Simulation summary

With GGA-PBE, we obtain for Ba$_{2}$P$_{7}$Cl (P2$_{1}$/m) a formation enthalpy of -0.86 eV per atom.
With r2SCAN+U+rVV10, we obtain for Cu3MoCl6 (P31m) a net magnetic moment μ of 0.00 μ_B/atom.
Calculations on Li(NH3)Cl (P21) with optB86b-vdW yield a cell volume per atom of 11.8 Å^3/atom.
Calculations on La$_{3}$W$_{2}$N$_{7}$ (Fmm2) with r2SCANh yield a formation enthalpy of -1.29 eV per atom.
With r²SCAN, we obtain for CsH (Cmcm) a formation enthalpy of -0.24 eV per atom. Measurements on CsH (rock-salt, Fm-3m) find a formation enthalpy of -13.5 kcal/mol.
With GGA-PBE, we obtain for NaHF$_{2}$ (Fdd2) a cell volume per atom of 14.7 Å^3/atom. In the lab, NaHF2 (R-3m) shows a volume of 11.98 Å³/atom (diffraction).
With r²SCAN, we obtain for TiVO$_{4}$ (I$\bar{4}$m2) a formation enthalpy of -2.94 eV per atom.
With r2SCAN+rVV10, we obtain for MoBr$_{2}$F (Pmmn) a cell volume per atom of 24.5 Å^3/atom.